Calculated properties

Formula & Symmetry & expt. & Functional & Remark & Calculated band-gap energy [eV] \\
\hline
Ni2MnTeO6 & R3 & - & DFT-r2SCAN & - & 0.66 \\
CoZrF6 & Pmmm & - & r2SCAN+U & - & 3.43 \\
La2ICl2 & C2/m & - & DFT-HSE06 & - & 0.67 \\
manganese bromide & I-42d & MnBr2 (P-3m1): band gap = 4.4 eV (film, 1 layer, 1.7 K, scanning tunnelling spectroscopy) & r2SCAN+rVV10 & - & 3.68 \\
NiSi & Pmmn & NiSi (Pnma): band gap = 0 eV (metallic, no gap) & DFT-r2SCAN & - & 0.00 \\
MnW2O7 & R-3 & - & r2SCAN+U & - & 3.05 \\
CsKSn2O3 & R32 & - & DFT-HSE06 & - & 1.81 \\
CoAlWO6 & P312 & - & DFT-HSE06 & - & 2.69 \\
Ti3W2N6 & I-4m2 & - & DFT-r2SCAN & - & 0.00 \\
Zr4Ir4Sn3 & P-43m & - & DFT-r2SCAN & - & 0.00 \\
CaGeN2 & I-42d & - & DFT-HSE06 & - & 4.06 \\
BaCd2Sb2 & I4/mmm & - & DFT-HSE06 & - & 0.00 \\
KBaTiNbO6 & R3m & - & DFT-r2SCAN & - & 2.63 \\
EuMgPBr & R-3m & - & r2SCAN+rVV10 & - & 0.14 \\
cesium tetrabromothallate(III) & I4_1/a & - & r2SCAN+rVV10 & - & 2.32 \\
potassium hexafluoronickelate(III) & C2/m & - & r2SCAN+U & - & 1.24 \\
Tl(PF6)Kr2 & Fm-3m & - & DFT-HSE06 & - & 7.81 \\
TlI7 & P4/mbm & - & DFT-HSE06 & - & 1.37 \\
KBaBiCl6 & P31c & - & r2SCAN+rVV10 & - & 3.46 \\
LiMn2As2 & I4/mmm & - & DFT-r2SCAN & - & 0.00 \\
thallium(I) fluoride & P2_13 & - & DFT-PBE & - & 3.24 \\
strontium niobium oxynitride & Pmc2_1 & SrNbO2N (phase not stated): band gap = 1.8 eV & r2SCANh & - & 2.63 \\
RbSbO3 & R-3 & - & DFT-HSE06 & - & 4.26 \\
Tl2Hg3Se3S & C2 & - & r2SCAN+rVV10 & - & 1.47 \\
BaZn2BiP & Pnma & - & DFT-HSE06 & - & 0.14 \\
Ho2SeS2 & C2 & - & DFT-HSE06 & 4f levels left out & 3.08 \\
RbYS2 & R-3m & RbYS2 (R-3m): band gap = 4.04 eV (doped, band edge in photoluminescence excitation) & DFT-HSE06 & - & 3.26 \\
lead(II) oxide & R3 & PbO (phase not stated): band gap = 2.76 eV & DFT-HSE06 & - & 3.04 \\
ZnMnO3 & R-3 & - & r2SCAN+U & - & 2.07 \\
Pd5Ag3Sn2 & I4/m & - & DFT-r2SCAN & - & 0.00 \\
RbKCoO3 & Cmcm & - & r2SCAN+U & - & 0.96 \\
V3O5(OH) & Cm & - & r2SCAN+U+rVV10 & - & 0.59 \\